Calculated properties

According to vdW-DF-C09, selenium incorporated on the sulfur sublattice in Sr3Sc2Cu2O5S2 in I4/mmm, tetragonal (1/4 substitution) (remark: doubtful: it includes the strain energy of another functional's geometry) has a substitutional energy of 0.46 eV.

According to PBEsol, Y2Sc2Si3(11-20) surface in P-6m2, hexagonal (4.7 Å slab) has a mean NN distance of 2.676 Å, a film thickness t from the outermost nuclear positions of 3.161 Å and a minimum nearest-neighbour distance of 2.548 Å.

At the LDA level, TiMo3N4 in P-3m1, trigonal shows a near-Fermi-level density of states (DOS, window half-width ≈ 0.4 eV) of 0.389 states/eV per atom, a G_VRH of 231.1 GPa, an E_Hill of 575.0 GPa, an elastic tensor component C11 of 634.9 GPa, an elastic tensor component C12 of 224.8 GPa and an elastic tensor component C13 of 214.2 GPa.

At the r²SCAN level, AgInTe2(110) surface in I-42d, tetragonal (4.6 Å slab) (remark: doubtful: it includes the strain energy of another functional's geometry) shows a specific surface energy of 0.26 J/m^2.

At the MACE-MPA-0 (machine-learned potential) level, the (010) surface of Ge2SiN4 in P21/m (4.5 Å film) shows a specific surface energy of 1.97 J/m^2.

At the r2SCAN+D4 level, Cd2PCl in R3m, rhombohedral (remark: doubtful: the k-points may have missed a band edge, or a crossing of bands) shows a calculated largest gap near EF of 0.636 eV.

According to PBE, the (100) surface of MgZnF4 in P-421m (7.1 Å film) has an electron affinity of 4.26 eV.

As measured, bulk MgSe (zinc blende, F-43m) has a band gap of 4.05 eV (300 K). According to LDA, the (10-10) surface of wurtzite MgSe in P63mc (14.6 Å film) has a calculated direct band gap of 2.569 eV.

At the PBEsol level, the (10-10) surface of MnPdGe in P-62m (10.2 Å film) shows a near-Fermi-level density of states (DOS, window half-width ≈ 0.2 eV) of 0.470 states/eV per atom, a near-EF spin polarization of -35.03 % and a largest atomic spin magnetic moment of 3.567 μB.

According to PBE, IrCoCu2Al4 in Cmm2, orthorhombic has a near-Fermi-level density of states (DOS, window half-width ≈ 0.4 eV) of 0.110 states/eV per atom.

According to r²SCAN, the (010) surface of MgCuAl2 in Cmcm (4.6 Å film) (remark: doubtful) has a near-Fermi-level density of states (DOS, window half-width ≈ 0.2 eV) of 0.402 states/eV per atom.

At the PBE level, Au2AgPd(11-20) surface in P-6m2, hexagonal (5.8 Å slab) shows a specific surface energy of 1.04 J/m^2.

At the PBEsol level, HfCo2Si in P4/mmm, tetragonal (remark: without LO-TO splitting) shows a highest phonon wavenumber at q = 0 (without LO–TO splitting) of 356 cm-1.

At the MACE-MPA-0 (machine-learned potential) level, SnPbSi2O8 in Pm, monoclinic shows a volume per atom of 10.7 Å³ per atom.

At the WC level, the (11-20) surface of θ-TaN in P-6m2 (7.4 Å film) (remark: doubtful: it includes the strain energy of another functional's geometry) shows a specific surface energy of 3.54 J/m^2.

At the PBEsol level, calcite-type TiBO3 in R-3c shows a largest atomic spin magnetic moment of 0.931 μB.

According to LDA, TiTa3C3(11-20) surface in R3m, rhombohedral (7.7 Å slab) has a specific surface energy of 3.92 J/m^2.

At the PBE level, rock-salt LaS(001) surface in Fm-3m, cubic (8.7 Å slab) shows a near-Fermi-level density of states (DOS, window half-width ≈ 0.2 eV) of 0.387 states/eV per atom.

According to PBE+rVV10L, an ultrathin sheet of ordered W0.5Mo0.5S2 in Cm, monoclinic (number of layers: 2) (remark: doubtful) has an ionization energy of 5.31 eV.

When PtS2 (P-3m1) is measured, the optical gap is 1.6 eV (nanostructure, 1 layer). At the PBE level, an ultrathin sheet of PtS2 in P-3m1, trigonal (1-layer) shows a calculated band gap of 1.81 eV.

According to HSE06@PBE, a (110) slab of CdTe (≈9 Å thick, Te → Se substitution at the outermost Te sites) has an electron affinity of 4.05 eV.

At the PBEsol level, VFe(110) surface in Pm-3m, cubic (6.0 Å slab) shows a near-Fermi-level density of states (DOS, window half-width ≈ 0.2 eV) of 0.957 states/eV per atom and a near-EF spin polarization of 1.59 %.

At the PBE level, the (110) surface of HfTiNi2Sn2 in Pmn21 (11.5 Å film) shows a specific surface energy of 1.99 J/m^2.

According to r²SCAN, Y3Th in Pm-3m, cubic has a volume per atom of 32.7 Å³ per atom.